Computed values

According to r²SCAN+rVV10, monoclinic CaPb2O5 (space group C2/c) has a computed electronic band gap of 0.9 eV.

According to hybrid DFT (HSE06), cubic lithium bismuthide has a computed electronic band gap of 0.8 eV. When it is measured, the band gap is 0.7 eV (thermal gap).

At the hybrid DFT (HSE06) level, KAs4O6Cl (space group P6/mmm) shows a computed electronic band gap of 4.7 eV.

According to hybrid DFT (HSE06), orthorhombic potassium pentafluoroantimonate(III) (K2SbF5) (space group Cmcm) has a computed electronic band gap of 6.1 eV.

According to DFT (r2SCAN), Th3GeO8 (space group I-42m) has a computed electronic band gap of 4.7 eV.

According to hybrid DFT (HSE06), tetragonal BaIn2SiTe6 (space group I422) has a computed electronic band gap of 1.4 eV.

At the hybrid DFT (HSE06) level, triclinic Er4Cu(C2O4)2(HPO3)4(OH)·7H2O (space group P1) (remark: 4f levels left out) shows a computed electronic band gap of 3.6 eV.

According to DFT (LDA), LaNiGe2Si (space group I4mm) has a computed electronic band gap of 0.0 eV.

At the hybrid DFT (HSE06) level, hexagonal BaAs4O6Te (space group P6/mmm) shows a computed electronic band gap of 1.3 eV.

At the hybrid DFT (HSE06) level, tetragonal CaZrV2O8 (space group I-4m2) shows a computed electronic band gap of 4.0 eV.

According to hybrid DFT (HSE06), CrUO5(SO4) (space group P-1) has a computed electronic band gap of 3.9 eV.

According to hybrid DFT (HSE06), monoclinic CsYZn2Se4 (space group C2/m) has a computed electronic band gap of 3.1 eV.

According to r²SCAN+rVV10, Y5Th3Ru8 (space group Pm-3m) has a computed electronic band gap of 0.0 eV.

At the hybrid DFT (HSE06) level, Cs2SnI2Cl2 (space group Fmm2) shows a computed electronic band gap of 2.1 eV. In experiments on Cs2SnI2Cl2 (I4/mmm), the optical gap is 2.62 eV (powder, diffuse reflectance).

According to hybrid DFT (HSE06), Tl3NbSe4 (space group I-43m) has a computed electronic band gap of 2.6 eV.

According to r²SCAN+rVV10, vacancy-ordered double perovskite Cs2PtBr6 (space group Fm-3m) has a computed electronic band gap of 1.5 eV. In experiments on it, the optical gap is 1.88 eV (powder).